compound & space group & case & method & remark & result & observed \\
\hline
(10$\bar{1}$0)-oriented AuCuSn$_{2}$ surface & P$\bar{3}$m1 & film thickness 11.0 Å & PET-OMAD-S (machine-learned potential) & - & surface energy 0.76 J/m² & - \\
InGaSe$_{2}$ & R3m & isolated sheet, 2 layers thick & PBE0@PBE & doubtful & ionization potential 6.45 eV & - \\
(100)-oriented NbNO surface & I4$_{1}$md & film thickness 7.8 Å & HSE06@PBE & - & calculated smallest direct gap 2.958 eV & NbNO (P21/c): band gap 2.3 eV (film, 40 nm, (100) face, absorption edge from transmittance and reflectance) \\
LiRuN & P6$_{3}$mc & Os dopant on a Ru site, ε$_{biaxial}$ = +1.6%, strain plane (0001) in the ordered-cell basis, doping level 1/8 & PBEsol & - & lattice constant a 3.212 Å; lattice constant c 8.458 Å; mean distance from the doped site to its 3 nearest neighbours 1.898 Å; change in volume per atom 0.221 % & - \\
beta-tin Si & - & substitutional In, 2.08% In substitution & PBEsol & - & lattice constant a 4.797 Å; lattice constant c 2.658 Å; mean distance from the doped site to its 6 nearest neighbours 2.762 Å; change in volume per atom 1.693 % & - \\
Mg$_{2}$Cd$_{2}$Zn$_{2}$S$_{5}$O & Cm & - & PBE+D3(BJ) & - & energy of formation -1.09 eV per atom & - \\
CdZn$_{3}$S$_{2}$O$_{2}$ & Amm2 & - & LDA & - & energy of formation -1.11 eV per atom & - \\
(100)-oriented Ge$_{3}$Si surface & P$\bar{4}$m2 & 9.9 Å thick hydrogen-passivated film & PBEsol & - & surface energy relative to the bulk and H2 molecules 0.316 J/m² & - \\
BaSrSi$_{4}$ & I$\bar{4}$m2 & - & PBEsol & - & density of states within about 0.2 eV of the Fermi level 0.292 states/eV per atom & - \\
(110)-oriented rock-salt CaTe surface & - & film thickness 6.7 Å & PET-OMat-S (machine-learned potential) & - & surface energy 0.65 J/m² & - \\
WSSe & P$\bar{3}$m1 & isolated sheet, 2 layers thick & GLLB-SC & - & mean electron mass 0.60 electron masses & - \\
(110)-oriented Ni$_{2}$Au$_{3}$Al$_{3}$ surface & P4mm & film thickness 9.2 Å & PBE & - & calculated band gap 0.00 eV & - \\
Cd$_{2}$SeTe & Pmn2$_{1}$ & - & r2SCAN & - & lattice constant a 4.487 Å; lattice constant b 7.773 Å; lattice constant c 7.331 Å; density 5.603 g/cm³; mean distance to the nearest neighbour 2.702 Å; shortest distance between two atoms 2.659 Å & - \\
MnZnPCl & R3m & isolated sheet, 2 layers thick & LDA & not the ground state; doubtful: the k-mesh, or the interpolation on it, may be too coarse & net moment 1.23 μB per atom & - \\
ZrScAg$_{5}$Hg & Amm2 & - & r2SCAN & - & mean distance from Ag to its 12 nearest neighbours 2.990 Å & - \\
(110)-oriented HfZrC$_{2}$ surface & P4/mmm & film thickness 4.6 Å & rev-vdW-DF2 & doubtful: it includes the strain energy of another functional's geometry & surface energy 2.06 J/m² & - \\